trigonal Cd₃MgSeTe₃(112̄0) slab (space group P3m1), t_film = 6.8 Å | r²SCAN | conduction band minimum below the vacuum level: 3.5 eV
orthorhombic ZnHgS₂(110) slab (space group Pmn2₁), t_film = 10.6 Å | DFT-LDA | conduction band minimum below the vacuum level: 5.3 eV
tetragonal MgK₂H₄(001) slab (space group I4/mmm), t_film = 13.4 Å | HSE12s | conduction band minimum below the vacuum level: 0.6 eV
Sc2Ge2Se5 (space group Cm), (010) surface, 10.9 Å film | HSE | conduction band minimum below the vacuum level: 3.3 eV
o-FeLuO₃(100) slab, t_film = 11.0 Å | HSE | conduction band minimum below the vacuum level: 3.7 eV
orthorhombic VYO₃(001) slab (space group Pnma), t_film = 5.2 Å | HSE | conduction band minimum below the vacuum level: 2.5 eV
cubic CuBaAs(001) slab (space group P2₁3), t_film = 16.5 Å | HSE | conduction band minimum below the vacuum level: 1.8 eV
HgZnSSe (space group R3m), (11-20) surface, 8.1 Å film | r²SCAN | conduction band minimum below the vacuum level: 4.4 eV
orthorhombic HgCdS₂(010) slab (space group Pmc2₁), t_film = 7.2 Å | WC | conduction band minimum below the vacuum level: 4.8 eV
Ag2SiTe3 (space group Cc), (010) surface, 13.3 Å film | HISS+SOC | conduction band minimum below the vacuum level: 4.5 eV
rhombohedral Ga₂InB₂P₅(112̄0) slab (space group R3m), t_film = 5.4 Å | DFT-LDA (remark: doubtful: the cells may differ in a second way, such as a distortion that only some of them made, so their differences needn't come from the stated change) | conduction band minimum below the vacuum level: 4.6 eV
GaSF, atomically thin sheet | r2SCAN+D3(BJ) (remark: doubtful) | conduction band minimum below the vacuum level: 3.3 eV
Sr3SSe2 (space group Immm), (010) surface, 9.2 Å film | r²SCAN | conduction band minimum below the vacuum level: 1.9 eV
trigonal InCdRbCl₆(112̄0) slab (space group P312), t_film = 10.0 Å | GGA-PBEsol | conduction band minimum below the vacuum level: 4.2 eV
AgCl (space group R3m), (11-20) surface, 4.2 Å film | GGA-PBEsol | conduction band minimum below the vacuum level: 4.0 eV [observed: AgCl (Fm-3m): electron affinity = 3 eV]
tetragonal MnMg₃O₄(100) slab (space group I4/mmm), t_film = 8.5 Å | r²SCAN (remark: not the ground state) | conduction band minimum below the vacuum level: 1.8 eV
rhombohedral HfS₂ (hafnium disulfide) (space group R3̄m), atomically thin sheet, 4-layer | DFT-LDA | conduction band minimum below the vacuum level: 5.5 eV
tetragonal Ac₂MgO₄(100) slab (space group I4/mmm), t_film = 7.9 Å | HSE | conduction band minimum below the vacuum level: 1.3 eV
ZrSe2 (space group R-3m), sheet, 2 layers | HSE06+D3 | conduction band minimum below the vacuum level: 5.1 eV [observed: ZrSe2 (P-3m1): electron affinity = 5.02 eV ((001) face, photoemission threshold minus known band gap)]
KCuCl2, (11-20) film, about 10 Å thick (on the ordered crystal's own axes), with Na for the outermost K | HISS | conduction band minimum below the vacuum level: 2.0 eV
CdMgS₂, slab cut parallel to the (010) plane, ~13 Å thick | r²SCAN | conduction band minimum below the vacuum level: 3.8 eV
GaInSeTe, atomically thin sheet | WC (remark: doubtful) | conduction band minimum below the vacuum level: 4.4 eV
hexagonal ZnRbP(112̄0) slab (space group P6̄m2), t_film = 12.2 Å | GGA-PBEsol | conduction band minimum below the vacuum level: 2.3 eV
monoclinic Sr₂SiO₄ (strontium orthosilicate) (space group P2₁/m), (010) facet, t_film = 14.2 Å | SCAN+rVV10 | conduction band minimum below the vacuum level: 1.6 eV